Simulation summary

Al₃C₃Mo₄Sc₂ (Cmcm), under biaxial strain of +1.6% in the (001) plane by DFT (PBE) → a-axis lattice constant 9.544 Å, lattice parameter b 5.471 Å, unit cell dimension c 13.39 Å, density 5.610 g/cm^3, average nearest-neighbour interatomic distance 2.286 Å, distance from aluminum to the closest atom in its first coordination shell 2.740 Å
Al₃GaO₆ (Cm) by DFT (r2SCAN) → a-axis lattice constant 11.91 Å, lattice parameter b 2.933 Å, unit cell dimension c 5.679 Å, density 4.260 g/cm^3, average nearest-neighbour interatomic distance 1.814 Å, conventional unit-cell parameter β 104.2 degrees
NaCl-type barium monoselenide, pressure: 1 GPa by DFT (PBEsol) → a-axis lattice constant 6.499 Å, density 5.234 g/cm^3, average nearest-neighbour interatomic distance 3.249 Å, distance from selenium to the closest atom in its first coordination shell 3.249 Å, largest Se–ligand distance in the first coordination shell 3.249 Å, (V − V_0)/V_0 -2.316 % [experiment: BaSe (Fm-3m) at ambient pressure: a = 6.59 Å (powder, X-ray diffraction); BaSe (cubic, Fm-3m) at ambient pressure: density = 5.02 g/cm³ (298 K)]
Mo₄SSe₆Te (Pm) by PBE+D3(BJ) → a-axis lattice constant 5.689 Å, lattice parameter b 3.289 Å, unit cell dimension c 12.82 Å, density 7.044 g/cm^3, average nearest-neighbour interatomic distance 2.510 Å, conventional unit-cell parameter β 90.02 degrees